{"formula": "Ni5CoFe2", "sg": "#47", "case": "ε_biax = -2.4% in the (100) plane, all other strains zero", "xc": "PBE", "magnetic moment [μ_B/atom]": 1.27}
{"formula": "Ru2BiKO6", "sg": "#44", "case": "-1.5% strain applied along the [001] axis", "xc": "rSCAN", "magnetic moment [μ_B/atom]": 0.40}
{"formula": "cobalt tantalate", "sg": "#136", "case": "+0.75% strain applied along the [100] axis", "xc": "RPBE", "magnetic moment [μ_B/atom]": 0.33}
{"formula": "NiMnP", "sg": "#189", "xc": "r2SCAN", "magnetic moment [μ_B/atom]": 1.05}
{"formula": "InFeBa2F9", "sg": "#4", "xc": "PBE+U", "magnetic moment [μ_B/atom]": 0.31}
{"formula": "CuGdS2", "sg": "#14", "xc": "PBE+U", "magnetic moment [μ_B/atom]": 0.00}
{"formula": "Mn6AlSn", "sg": "P-6m2", "xc": "PBE", "remark": "not the ground state", "magnetic moment [μ_B/atom]": 1.35}
{"formula": "Ni5Pt3CoFe3", "sg": "#25", "xc": "PW91", "magnetic moment [μ_B/atom]": 1.21}
{"formula": "NiFeB2", "sg": "#38", "case": "biaxially strained by -2.4% in the (001) plane", "xc": "PBE", "magnetic moment [μ_B/atom]": 0.29}
{"formula": "Cr2SrSi2O8", "sg": "#165", "xc": "PBE+U", "magnetic moment [μ_B/atom]": 0.00}
{"formula": "spinel MnCr2S4", "sg": "Fd-3m", "xc": "LDA", "remark": "not the ground state", "magnetic moment [μ_B/atom]": 1.57, "measured": "saturation moment per atom 0.171 μB (spinel, 1.5 K, extrapolated to zero field, magnetization)"}
{"formula": "Co6PtMn", "sg": "#123", "case": "under +3.38% shear between [001] and [100]", "xc": "PBEsol", "remark": "not the ground state", "magnetic moment [μ_B/atom]": 1.44}
{"formula": "FeCoNi2", "sg": "Pmma", "case": "+1.6% biaxial strain in the (001) plane, other dimensions held", "xc": "PBEsol", "magnetic moment [μ_B/atom]": 1.36}
{"formula": "RuHfCa2O6", "sg": "#87", "xc": "LDA", "magnetic moment [μ_B/atom]": 0.20}
{"formula": "ilmenite-type manganese metastannate", "case": "biaxially strained by -2.25% in the (0001) plane", "xc": "LDA", "magnetic moment [μ_B/atom]": 0.00}
{"formula": "AgFe3B2", "sg": "#181", "xc": "PBE", "magnetic moment [μ_B/atom]": 0.99}
{"formula": "PbFe2TiO6", "sg": "R3", "xc": "AM05", "magnetic moment [μ_B/atom]": 0.00}
{"formula": "Fe9Sr4O17", "sg": "#5", "xc": "r2SCAN", "magnetic moment [μ_B/atom]": 0.18}
{"formula": "W2NiLi2O8", "sg": "#2", "case": "ε_biax = +2% in the (010) plane, all other strains zero", "xc": "mBJ", "magnetic moment [μ_B/atom]": 0.15}
{"formula": "Al4CoO7", "sg": "#15", "xc": "r2SCAN", "magnetic moment [μ_B/atom]": 0.25}
{"formula": "CrWCN", "sg": "#119", "case": "2 GPa", "xc": "PBEsol", "magnetic moment [μ_B/atom]": 0.46}
{"formula": "Cr2CaBaO6", "sg": "#123", "case": "biaxially strained by -3% in the (001) plane", "xc": "PBE", "remark": "not the ground state; doubtful", "magnetic moment [μ_B/atom]": 0.40}
{"formula": "Ru2CaSrO6", "sg": "#121", "xc": "PBEsol", "magnetic moment [μ_B/atom]": 0.32}
{"formula": "CrNbSe4", "case": "sheet, +2.4% biaxial strain in its plane", "xc": "HSE06", "remark": "doubtful: the run may have ended in a false, metastable or unconverged electronic or spin state", "magnetic moment [μ_B/atom]": 0.51}
{"formula": "cubic perovskite potassium manganese fluoride", "case": "AFM stacking of FM (110) layers", "xc": "PBEsol", "magnetic moment [μ_B/atom]": 0.00}
{"formula": "Fe2AsI", "sg": "#187", "xc": "PBEsol", "magnetic moment [μ_B/atom]": 0.96}
{"formula": "Al2YTiO6", "sg": "#123", "case": "20 GPa", "xc": "HSE06", "magnetic moment [μ_B/atom]": 0.10}
{"formula": "Ag3Fe", "sg": "#221", "case": "in the unit cell of AlAg3", "xc": "PBE", "magnetic moment [μ_B/atom]": 0.74}
{"formula": "VAlTe4", "sg": "#187", "xc": "r2SCAN", "magnetic moment [μ_B/atom]": 0.18}
{"formula": "Heusler Co2FeGe", "xc": "RPBE", "magnetic moment [μ_B/atom]": 1.43, "measured": "net moment 1.44 μB/atom"}
{"formula": "2H-vanadium disulfide", "case": "in the unit cell of TaS2", "xc": "PBE+D3(BJ)", "magnetic moment [μ_B/atom]": 0.27}
{"formula": "Mn4SrBa3O12", "sg": "#164", "xc": "PBE", "remark": "not the ground state", "magnetic moment [μ_B/atom]": 0.60}